Computed values

magnesium monoxide (space group P63mc, no. 186) by DFT-LDA → hole effective mass (harmonic mean over directions) 0.942 m_0
CaSnCl4 (space group P4/nmm) by rev-vdW-DF2 → V/N 26 A^3/atom
MnP-type nickel monosilicide (space group Pnma, no. 62), +2.25% shear, axes [010] and [100] by AM05 → electronic density of states near the Fermi level (within about 0.2 eV) 0.257 states/eV per atom, E_strain 2.686 meV/atom, shear stress σ_s 3.264 GPa
tetragonal BaTiO3 (space group P4mm), -0.75% biaxial strain in the (100) plane by CHGNet 0.3.0+D3(BJ) (machine-learned potential) → E_strain 1.008 meV/atom, mean in-plane stress (negative in compression) -1.603 GPa
BaSrZr2O6 (space group Pmm2, no. 25) by GGA-PBE → effective mass of electrons 0.60 m_0
GeSi3O8 (space group C2/m), +0.5% biaxial strain in the (100) plane by GGA-PBEsol → hole effective mass (harmonic mean over directions) 1.237 m_0, E_strain 0.593 meV/atom, mean in-plane stress (negative in compression) 2.659 GPa
K3LiO2 (space group Pn-3m, no. 224), P = 16 GPa by GGA-PBEsol → V/N 15 A^3/atom
TiTa2Nb2N5 (space group R3m, no. 160), P = 12 GPa by GGA-PBE → electronic density of states near the Fermi level (within about 0.2 eV) 0.437 states/eV per atom
zinc-blende carborundum, uniaxial strain ∥ [001]: -1% by non-SCC DFTB (tight binding) → V/N 10 A^3/atom [lab value: unstrained SiC (F-43m): volume = 10.35 Å³/atom (diffraction)]
Fe2Co2Pd3Ni (space group P2/m), +1.6% biaxial strain in the (001) plane by WC → net magnetization 1.4 μ_B/atom
ScAlN2 (space group P-6m2, no. 187), +4.5% shear, axes [1-100] and [0001] by PW91 → calculated direct gap E_g,dir 1.959 eV
InAl2Sb3 (space group P3m1, no. 156), P = 1.5 GPa by PET-MAD-S 1.6 (machine-learned potential) → V/N 30 A^3/atom
Hf3MoC4 (space group R-3m, no. 166) by rev-vdW-DF2 → electronic density of states near the Fermi level (within about 0.2 eV) 0.216 states/eV per atom
TiGeO4 (space group F-43m, no. 216), P = 1.5 GPa by WC → calculated direct gap E_g,dir 4.609 eV
In2GaN3 (space group I-4m2, no. 119) by PET-OMat-S+D3(BJ) (machine-learned potential) → incompressibility 140 GPa
Ga4SbAs3 (space group P-43m), on the lattice of In4SbAs3 by HSE → calculated E_gap 0.0 eV [lab value: GaAs0.75Sb0.25 (alloy, F-43m): band gap = 1.08 eV (film, 300 K, photoemission)]
elemental selenium (space group Pmma, no. 51), ε_biax = -1.2% in the (100) plane by GGA-PBEsol → unit cell dimension a 8.032 Å, unit-cell parameter b 2.742 Å, c-axis length 3.934 Å, ρ 6.056 g/cc, ⟨d_NN⟩ 2.670 Å, smallest first-neighbour distance of selenium 2.670 Å [lab value: unstrained Se (metallic, P3121): density = 4.79 g/cm³ (298 K)]
yttrium orthoniobate (space group P2/c, no. 13) by GGA-PBEsol → V/N 12 A^3/atom [lab value: YNbO4 (C2/c): volume = 12.36 Å³/atom (diffraction)]
elemental iron (space group Im-3m, no. 229), (001) in-plane biaxial strain of +1.6%, no out-of-plane cell relaxation by MACE-MPA-0 (machine-learned potential) → E_strain 8.493 meV/atom, mean in-plane stress (negative in compression) 6.919 GPa
rutile hafnium dioxide by GLLB-SC → calculated E_gap 7.0 eV [lab value: HfO2 (monoclinic, P21/c): band gap = 5.31 eV (powder, 300 K, diffuse reflectance)]
BiTaSe4 (space group Cmmm, no. 65) by GGA-PBEsol (remark: without LO-TO splitting) → highest-frequency Γ mode without LO–TO splitting 233 cm-1
C7Sn (space group Cm) by MACE-MPA-0 (machine-learned potential) → heat of formation 0.6 eV per atom
PbPtS4 (space group P-3m1, no. 164) by PBE+D3(BJ) → incompressibility 49 GPa
Al2PBr (space group Cm, no. 8) by PBE+D3(BJ) (remark: doubtful) → electronic density of states near the Fermi level (within about 0.4 eV) 0.154 states/eV per atom
Ru2C3 (space group P63/mmc, no. 194), with the lattice vectors of Ru2B3 by LAK → electronic density of states near the Fermi level (within about 0.2 eV) 0.658 states/eV per atom
Pb3SnS2Se2 (space group Pmmm, no. 47), uniaxial strain ∥ [100]: -3% by r²SCAN → E_strain 4.845 meV/atom, uniaxial stress (tension positive) -1.869 GPa
NaCaLaI6 (space group P312) by PET-MAD-S 1.6 (machine-learned potential) → elastic modulus C44 11.95 GPa
diamond (carbon), ε_biax = +3% in the (001) plane by AIREBO (force field) → E_strain 34.58 meV/atom, mean in-plane stress (negative in compression) 30.49 GPa
tantalum tetratelluride (space group P4/mcc, no. 124) by GGA-PBEsol → V/N 29 A^3/atom [lab value: TaTe4 (P4cc): volume = 28.89 Å³/atom (diffraction)]
GaAlP2 (space group P-4m2, no. 115) by GGA-PBEsol → V/N 20 A^3/atom
marcasite-type iron diselenide (space group Pnnm, no. 58), uniaxial strain ∥ [010]: +1.2% by GGA-PBE (remark: doubtful) → unit cell dimension a 4.794 Å, unit-cell parameter b 5.845 Å, c-axis length 3.593 Å, ρ 7.053 g/cc, ⟨d_NN⟩ 2.379 Å, smallest first-neighbour distance of iron 2.379 Å [lab value: FeSe2 (Pnnm): a = 4.789, b = 5.777, c = 3.579 Å (148 K, diffraction, on the paper's own axes); unstrained FeSe2 (ferroselite, Pnnm): density = 7.139 g/cm³ (calculated from measured cell, X-ray)]
Hf2ZrC3 (space group P-3m1, no. 164), with the lattice vectors of Hf2TiC3 by GGA-PBEsol → bulk resistivity × MFP, c direction 26.66 10⁻¹⁶ Ω m²